Simulation summary

Q: What does r²SCAN+rVV10 give for fcc La (remark: doubtful)?
A: The DOS near E$_{F}$ (about ±0.2 eV) is 1.780 states/eV per atom.

Q: What does MACE-MPA-0 (machine-learned potential) give for SrSeS (space group Cc) (remark: without LO-TO splitting)?
A: The ω$_{max}$(Γ) is 304 cm⁻¹.

Q: What does GGA-PBEsol give for tetragonal Ce1 Ru2 Si2 (space group I4/mmm) (-1.5% biaxial strain in the (001) plane)?
A: The average volume per atom is 16 A^3/atom.
Experiment gives unstrained Ce1 Ru2 Si2 (I4/mmm) a volume of 17.15 Å³/atom (diffraction).

Q: What does PBE0@PBE give for BaPbZr$_{2}$O$_{6}$ (space group Pmm2) (under uniaxial strain of +1.6% in the [001] direction)?
A: The theoretical lowest direct bandgap is 5.717 eV.

Task: estimate the r²SCAN result for BaAl2 (space group P4/nmm) (remark: without LO-TO splitting).
Answer: ω$_{max}$(Γ) 292 cm⁻¹

Task: estimate the GGA-PBE result for Zn3SeTe2 (space group P3m1).
Answer: lowest ω$_{opt}$(Γ) (< 0 if imaginary) 42.21 cm⁻¹

Task: estimate the GGA-PBEsol result for Zr$_{7}$NiSi$_{8}$ (space group Pm).
Answer: average volume per atom 17 A^3/atom

Task: estimate the GGA-PBEsol result for MgBeZn2S4 (space group R3m) (+2.4% uniaxial strain along [1-100]).
Answer: a-axis length 3.804 Å, length of lattice vector c 36.87 Å, calculated density 3.207 g cm⁻³, mean nearest-neighbor separation 2.251 Å, shortest bond length from Be to its first coordination sphere 2.077 Å and d$_{max}$ from Be to its first coordination shell 2.302 Å

Task: estimate the GGA-PBEsol result for ordered PtSi$_{0.25}$Ge$_{0.75}$ (space group Pm) (-0.5% isotropic strain within the (010) plane).
Answer: average volume per atom 16 A^3/atom

Task: estimate the r²SCAN result for TiZrCN (space group P4/mmm) (under uniaxial strain of -1.5% in the [100] direction).
Answer: average volume per atom 11 A^3/atom

Task: estimate the GGA-PBE result for CaZrPt$_{2}$Pb (space group Cmmm) (under an applied pressure of 2 GPa) (remark: doubtful: the k-mesh, or the interpolation on it, may be too coarse).
Answer: DOS near E$_{F}$ (about ±0.2 eV) 0.493 states/eV per atom

Task: estimate the PET-MAD-S 1.6 (machine-learned potential) result for ordered Ga$_{0.25}$Al$_{0.75}$N (space group P3m1) (-1% isotropic strain within the (0001) plane).
Answer: average volume per atom 11 A^3/atom

Task: estimate the r²SCAN+rVV10 result for InAuPdBi (space group F$\bar{4}$3m).
Answer: average volume per atom 21 A^3/atom

Q: What does r²SCAN give for WMoN2 (space group Pmma) (+3% uniaxial strain along [010])?
A: The a-axis length is 5.693 Å, the b is 2.933 Å, the length of lattice vector c is 4.894 Å, the calculated density is 12.51 g cm⁻³, the mean nearest-neighbor separation is 2.178 Å and the shortest bond length from Mo to its first coordination sphere is 2.201 Å.

Q: What does r²SCAN give for PtNi3Si4 (space group Pm) (-1.5% biaxial strain in the (001) plane, other dimensions held)?
A: The DOS near E$_{F}$ (about ±0.2 eV) is 0.246 states/eV per atom.

Q: What does GGA-PBE give for Pb$_{2}$O$_{3}$ (space group P2$_{1}$/c) (under uniaxial strain of +3.6% in the [100] direction)?
A: The electron effective mass m* is 1.36 m_0.